{"formula": "gadolinium titanium tantalate", "sg": "P21/c", "xc": "HSE06", "theoretical band gap [eV]": 5.18}
{"formula": "CsLiNi6Sb2O12", "sg": "C2/m", "xc": "r2SCAN+U", "shear modulus [GPa]": 28, "Young's modulus [GPa]": 75}
{"formula": "dibarium trisilicate(102) surface", "sg": "P21", "xc": "r²SCAN", "ionization potential [eV]": 3.91}
{"formula": "Pb12Ti11TcO35F", "sg": "P4mm", "xc": "r²SCAN", "density [g/cm³]": 7.62, "energy above competing phases [meV/atom]": 21, "cohesive energy [eV/atom]": 5.66, "states at Fermi level [per eV per atom]": 0.00}
{"formula": "B14As3P11", "sg": "C2", "xc": "r2SCAN+rVV10", "energy of formation [eV per atom]": -0.41}
{"formula": "GaAs", "sg": "P42/mnm", "experiment": "GaAs (sphalerite, F-43m): band gap = 1.43 eV (at Γ); GaAs (zincblende, F-43m): band gap = 1.4 eV", "xc": "HSE06", "theoretical least direct gap [eV]": 1.39, "theoretical band gap with spin-orbit coupling [eV]": 1.23}
{"formula": "B2 ScPt", "sg": "Pm-3m", "xc": "r²SCAN", "bulk modulus [GPa]": 151}
{"formula": "Ta8C7", "sg": "Fm-3m", "xc": "r²SCAN", "density [g/cm³]": 14.53, "energy above competing phases [meV/atom]": 32, "cohesive energy [eV/atom]": 8.43, "states at Fermi level [per eV per atom]": 0.34}
{"formula": "RhSbTe(011) surface", "sg": "Pnma", "xc": "r²SCAN", "work function [eV]": 4.86}
{"formula": "BaZnO2", "sg": "Cmcm", "xc": "HSE06", "theoretical least direct gap [eV]": 3.88, "density [g/cm³]": 6.28, "energy above competing phases [meV/atom]": 20}
{"formula": "Hf5Tl2B8", "sg": "P-6m2", "xc": "r²SCAN", "remark": "with most of the surface rearranged", "elongation of the equilibrium shape": 1, "share of the equilibrium shape on its main form of face [%]": 83, "mean surface energy of the equilibrium shape [J/m²]": 0.62}
{"formula": "CsCa23Zr3TaO32", "sg": "Fmm2", "xc": "r2SCAN0", "net moment [μB per atom]": 0.00}
{"formula": "Zr5TiMo12O47Se", "sg": "P1", "case": "start: r²SCAN", "xc": "GW (G0W0@r2SCAN)", "theoretical band gap [eV]": 3.32}
{"formula": "RbHf5N6", "sg": "P-3m1", "xc": "r²SCAN", "bulk modulus [GPa]": 189}
{"formula": "La3Sc5O12", "sg": "Ia-3d", "case": "(100) surface", "xc": "r²SCAN", "remark": "may be polar", "surface energy [J/m²]": 1.54}
{"formula": "ScHfZrAl(111) surface", "sg": "Pmmm", "xc": "r²SCAN", "work function [eV]": 4.00}
{"formula": "Bi2Mg16Cd7Te23", "sg": "P1", "xc": "HSEsol", "energy of formation [eV per atom]": -0.78}
{"formula": "sulphur dioxide", "sg": "Aea2", "experiment": "volume = 18.45 Å³/atom (143 K, diffraction)", "xc": "r2SCAN+rVV10", "volume [Å³ per atom]": 17.0}
{"formula": "Li2CuN", "sg": "P-3m1", "xc": "r²SCAN", "density [g/cm³]": 3.56, "energy above competing phases [meV/atom]": 26, "cohesive energy [eV/atom]": 3.30}
{"formula": "selenium dioxide", "sg": "Pna21", "xc": "G0W0 with spin-orbit coupling", "theoretical band gap [eV]": 4.90}
{"formula": "Zn3SbTe2", "sg": "Imm2", "xc": "r2SCAN+rVV10", "bulk modulus [GPa]": 51}
{"formula": "Nb3Cr3N", "sg": "Fd-3m", "xc": "r²SCAN", "density [g/cm³]": 7.92, "energy above competing phases [meV/atom]": 107, "cohesive energy [eV/atom]": 5.28, "states at Fermi level [per eV per atom]": 0.69}
{"formula": "C3H3O3N3", "sg": "C2/c", "xc": "r2SCAN+rVV10", "hole self-trapping energy [eV]": 0.36, "depth of the self-trapped hole's level [eV]": 0.93}
{"formula": "HfFeAl", "sg": "Cmcm", "xc": "r²SCAN", "net moment [μB per atom]": 0.48}
{"formula": "LaBiO3", "sg": "C2/m", "xc": "r²SCAN", "energy of formation [eV per atom]": -2.50}
{"formula": "Ba12TiO8(O2)6(001) surface", "sg": "P-4", "xc": "G0W0@r2SCAN, with the vacuum from r2SCAN", "remark": "from the mean of two faces 0.8 eV apart; the crystal distorts in a learned potential", "electron affinity by G0W0 [eV]": 0.16, "ionisation energy by G0W0 at the most stable face [eV]": 3.87}
{"formula": "lithium hafnium chloride", "sg": "R-3", "xc": "HSE06+D3", "energy of formation [eV per atom]": -2.10}
{"formula": "Co8Ir15Zn9(0001) surface", "sg": "P3m1", "xc": "r²SCAN", "adsorption energy of O by r2SCAN [eV]": -0.09, "adsorption energy of N by r2SCAN [eV]": -1.08, "adsorption energy of N less that of O by r2SCAN [eV]": -0.99}
{"formula": "BeCoAlO4", "sg": "Pnma", "case": "(121) surface, no spin", "xc": "r²SCAN", "surface energy [J/m²]": 2.20}
{"formula": "Ir6O", "sg": "P-3m1", "xc": "r²SCAN", "volume [Å³ per atom]": 13.9}
{"formula": "CoOsO4", "sg": "C2/m", "xc": "HSE06", "largest atomic moment [μB]": 2.57, "magnetisation [T]": 0.00, "lead of parallel spins over the best other order [meV per magnetic atom]": -21}
{"formula": "Mn3GeC(100) surface", "sg": "Pm-3m", "xc": "r²SCAN", "surface energy [J/m²]": 1.30}